Calculated properties

Formula & Symmetry & Method & Result & lab value \\
\hline
monoclinic Zn$_2$Rh$_2$Mg & C2/m, monoclinic & r²SCAN & plasma frequency 4.68 eV; rms Fermi velocity 5.10 ×10⁵ m/s; resistivity times mean free path 12.6 ×10⁻¹⁶ Ω m²; lowest plasma frequency 4.59 eV; highest plasma frequency 4.81 eV; resistivity times mean free path along best axis 11.0 ×10⁻¹⁶ Ω m² & - \\
triclinic CH$_3$NH$_3$C$_4$H$_5$O$_6$ & P1, triclinic & r²SCAN & r2SCAN gap without the coupling 4.80 eV & - \\
Ti5SiB2 & I4/mcm & r²SCAN & mean Bader charge (Ti) 1.18 e; mean Bader charge (Si) -2.31 e; mean Bader charge (B) -1.80 e & - \\
tetragonal Co$_2$ZrSi$_2$ & I4/mmm, tetragonal & r²SCAN & formation energy -0.74 eV per atom & - \\
tetragonal CeCaLi$_2$F$_8$ & I$\bar{4}$, tetragonal & r²SCAN & elastic constant (C11) 108 GPa; elastic constant (C12) 50.7 GPa; elastic constant (C13) 53.5 GPa; elastic constant (C33) 139 GPa; elastic constant (C44) 32.2 GPa; elastic constant (C66) 19.2 GPa & - \\
monoclinic Pt$_2$Y$_2$Si & C2/c, monoclinic & r²SCAN & electrons per atom (filled shells, Y 4d) 2.0; band centre from the Fermi level (filled shells, Y 4d) -2.84 eV; electrons per atom (filled shells, Pt 5d) 8.9; band centre from the Fermi level (filled shells, Pt 5d) -4.08 eV; electrons per atom (filled shells, Si 3p) 3.1; band centre from the Fermi level (filled shells, Si 3p) -3.53 eV & - \\
rhombohedral HgK$_3$Cs$_3$F$_8$ & R$\bar{3}$m, rhombohedral & r²SCAN & electron density of states mass 0.88 m_e; effective density of conduction states at 300 K 2.1e+19 per cm³; distance to the next conduction band 1.97 eV; hole density of states mass 33 m_e; effective density of valence states at 300 K 4.8e+21 per cm³; distance to the next valence band 0.00 eV & - \\
tetragonal Mg$_5$Sc$_4$Sr & P4/mmm, tetragonal & r²SCAN & magnetisation 0.021 T; spin polarisation at Fermi level -5 % & - \\
tetragonal Ga$_3$Zn$_4$La$_2$Si & P$\bar{4}$m2, tetragonal & r²SCAN & mean Bader basin volume (La) 22.7 Å³; mean Bader basin volume (Zn) 16.8 Å³; mean Bader basin volume (Ga) 19.7 Å³; mean Bader basin volume (Si) 20.9 Å³ & - \\
orthorhombic BiLaTe & Pnma, orthorhombic & r2SCAN+rVV10 & electron density of states mass 0.45 m_e; effective density of conduction states at 300 K 7.7e+18 per cm³; distance to the next conduction band 0.57 eV; hole mass 0.41 m_e; hole density of states mass 0.67 m_e; effective density of valence states at 300 K 1.4e+19 per cm³ & - \\
Nb4GaB & P4/mcc & r²SCAN & elastic constant (C11) 319 GPa; elastic constant (C12) 132 GPa; elastic constant (C13) 137 GPa; elastic constant (C33) 323 GPa; elastic constant (C44) 144 GPa; elastic constant (C66) 127 GPa & - \\
triclinic C$_7$H$_{11}$O$_{15}$S$_2$Sc$_3$ & P$\bar{1}$, triclinic & r2SCAN+rVV10 & mean Bader charge (Sc) 2.19 e; mean Bader charge (H) 0.49 e; mean Bader charge (C) 0.20 e; mean Bader charge (O) -1.34 e; mean Bader charge (S) 3.40 e & - \\
Zr3Rh5 & Cmcm & r²SCAN & colour CIELAB (L*) 78; colour CIELAB (a*) 2; colour CIELAB (b*) -1; colour CIELAB (C*) 2 & - \\
hexagonal In$_3$Au$_2$Hf$_3$ & P$\bar{6}$2m, hexagonal & r²SCAN & formation energy -0.39 eV per atom & - \\
WMoSn & I4/mmm & r²SCAN & colour CIELAB (L*) 81; colour CIELAB (a*) -2; colour CIELAB (b*) 1; colour CIELAB (C*) 2 & - \\
monoclinic Pa$_2$TlK$_3$Se$_6$ & C2/m, monoclinic & r2SCAN+rVV10 & nearest neighbours (Pa–Se) 2.71 Å; nearest neighbours (K–Se) 3.16 Å; nearest neighbours (Tl–Se) 3.20 Å & - \\
monoclinic BiAs$_3$S$_6$ & P2$_1$/m, monoclinic & r2SCAN+rVV10 & gap slope with pressure 19.3 meV/GPa; calculated gap slope with log volume -0.54 eV; calculated least direct gap slope with log volume 0.19 eV; hydrostatic bulk modulus 27.9 GPa & - \\
monoclinic ZnPb$_2$O$_2$I$_2$ & C2/m, monoclinic & r2SCAN+rVV10 & electron mass within layers 0.44 m_e; electron density of states mass 0.73 m_e; effective density of conduction states at 300 K 1.6e+19 per cm³; distance to the next conduction band 0.62 eV; hole mass 1.1 m_e; hole mass within layers 0.91 m_e & - \\
monoclinic IrMg$_{13}$ & C2/m, monoclinic & r²SCAN & mean Bader charge (Mg) 0.67 e; mean Bader charge (Ir) -7.88 e & - \\
trigonal Cr$_2$YBa$_2$F$_{11}$ & P3$_2$, trigonal & r2SCAN+U & calculated band gap 2.35 eV & - \\
trigonal Al$_2$K$_2$Sb$_2$O$_7$ & P$\bar{3}$m1, trigonal & r²SCAN & mean Bader basin volume (K) 19.7 Å³; mean Bader basin volume (Al) 3.5 Å³; mean Bader basin volume (Sb) 25.3 Å³; mean Bader basin volume (O) 17.9 Å³ & - \\
trigonal Mg$_2$Sc$_7$ & P$\bar{3}$1m, trigonal & r²SCAN & colour CIELAB (L*) 79; colour CIELAB (a*) 0.00; colour CIELAB (b*) 2; colour CIELAB (C*) 2 & - \\
LiPrGe2 & Pnma & r²SCAN & volume 21.0 Å³ per atom & volume 20.54 Å³/atom (200 K, diffraction) \\
tetragonal Ni$_3$Zr$_2$Sc & P4/mmm, tetragonal & r²SCAN & interband ε2 (3 eV) 14; interband ε2 (5 eV) 12 & - \\
tetragonal Al$_2$Rh$_2$CoFeHf$_2$ & P$\bar{4}$m2, tetragonal & r²SCAN & elastic constant (C11) 334 GPa; elastic constant (C12) 111 GPa; elastic constant (C13) 128 GPa; elastic constant (C33) 316 GPa; elastic constant (C44) 113 GPa; elastic constant (C66) 94.6 GPa & - \\
K4AgPu3O12 & Im-3m & r2SCAN shifted to the HSE06 gap & refractive index at long wavelengths 2.22; electronic permittivity 4.94; refractive index at 589 nm 2.45; onset of direct absorption at 1 per μm 2.32 eV; calculated onset above band gap 0.16 eV; onset of direct absorption at 10 per μm 2.45 eV & - \\
orthorhombic Sn$_2$Ni$_3$CuS$_8$ & Imm2, orthorhombic & r²SCAN & formation energy -0.45 eV per atom & - \\
triclinic AlK$_3$P$_2$ & P$\bar{1}$, triclinic & r2SCAN+rVV10 & mean Bader charge (K) 0.75 e; mean Bader charge (Al) 2.02 e; mean Bader charge (P) -2.14 e & - \\
monoclinic La$_6$Ge$_3$I$_5$ & C2/m, monoclinic & r2SCAN+rVV10 & electrons per atom (filled shells, La 5d) 2.0; band centre from the Fermi level (filled shells, La 5d) -2.45 eV; electrons per atom (filled shells, La 4f) 0.1; band centre from the Fermi level (filled shells, La 4f) -1.87 eV; electrons per atom (filled shells, Ge 4s) 1.4; band centre from the Fermi level (filled shells, Ge 4s) -7.54 eV & - \\
orthorhombic Pt$_2$Mg$_4$CaSr & Amm2, orthorhombic & r²SCAN & states at Fermi level with spin-orbit coupling 0.53 per eV per atom & - \\
NaTl2CuF8 & P-1 & r²SCAN & states at Fermi level with spin-orbit coupling 0.18 per eV per atom & - \\
tetragonal IrScNa$_2$O$_6$ & I4/m, tetragonal & r²SCAN & formation energy -1.83 eV per atom & - \\